Calculated properties

compound	symmetry	system	measured	theory	remark	electrical resistivity at 300 K [μΩ-cm]
PtAg	P-3m1	on the lattice of AuAg	-	DFT-r2SCAN	-	15.3
BaAgAuGa2	Imm2	-	-	DFT-r2SCAN	-	30.8
ZrTiGe2Si2	C2	-	-	DFT-PBEsol	-	14.1
V5Mo3	Pmm2	-	-	DFT-PBEsol	-	11.7
PdNiSn4	P4/mmm	-	-	DFT-r2SCAN	-	11.5
Nb5Mo	P4/mmm	-	-	DFT-r2SCAN	-	17.0
CuGaSn	P4/nmm	-	-	DFT-PBEsol	-	9.8
B2 ruthenium aluminide	Pm-3m	-0.5% (110) biaxial strain	unstrained RuAl (Pm-3m): resistivity 14.3 μΩ cm (polycrystal, 300 K, van der Pauw)	DFT-PBEsol	-	6.4
CaYPdAg	F-43m	-	-	DFT-PBEsol	-	11.1
RhPd	P4/mmm	in the RhNi lattice	-	DFT-r2SCAN	-	3.6
RhCu4Al5	P4/m	-	-	DFT-r2SCAN	-	9.5
Ti2CAs	R-3m	-	-	DFT-PBEsol	-	66.2
Ti2WC2Si	P-6m2	-	-	DFT-r2SCAN	-	46.2
Zr2WMo	P4mm	-	-	DFT-PBEsol	-	20.8
Sr2CaAg3	P4/mmm	-	-	DFT-r2SCAN	-	18.5
YMo2Si2C	P4/mmm	-	-	DFT-PBEsol	-	50.8
ScRuZn2	I4/mmm	in the YRuZn2 lattice	-	DFT-r2SCAN	-	24.1
NbMoB2	Amm2	-	-	DFT-r2SCAN	-	14.5
SrIn2H2	P-3m1	-	-	DFT-PBEsol	doubtful	51.4
V5RhGa2	P-4m2	-	-	DFT-r2SCAN	doubtful	98.8
Y4AuZn2Al	R-3m	-	-	DFT-r2SCAN	-	46.1
Mg3Sc3Rh2	P-62m	-	-	DFT-PBEsol	-	37.9
CuAl4	R-3m	in the AgAl4 lattice	-	DFT-r2SCAN	-	7.0
YRu6P4	P-6m2	-	-	DFT-PBEsol	-	35.5